Computed values

[DFT-PBE] Ge2O (P-3m1): cell volume per atom = 15.3 A^3/atom
[PET-MAD-S 1.6 (machine-learned potential)] phi-AgIn₂ (I4/mcm), (001) plane strained biaxially by -1%: cell volume per atom = 22.3 A^3/atom; vs experiment: unstrained AgIn2 (I4/mcm): volume 22.17 Å³/atom (diffraction)
[DFT-PBEsol] Ag₂S (silver sulfide) (Pn3̄m) (remark: without LO-TO splitting): highest Γ-point phonon frequency = 380 1/cm
[r2SCAN+rVV10] AlInN₃Sc (P3m1): calculated direct gap Eg,dir = 2.720 eV
[DFT-PBEsol] ordered LiI₀.₅Cl₀.₅ (P4/mmm): cell volume per atom = 21.5 A^3/atom
[DFT (LDA)] BY₂ (R3̄m): cell volume per atom = 23.2 A^3/atom
[RPBE] cubic BaF2 (Fm-3m), -2% biaxial strain in the (111) plane: elastic strain energy = 4.540 meV atom⁻¹, half-trace of the in-plane stress tensor (compression negative) = -1.790 GPa
[MACE-MPA-0 (machine-learned potential)] BaH₂V₂ (P3̄m1): lowest zone-centre optic mode frequency (negative when imaginary) = 73.44 1/cm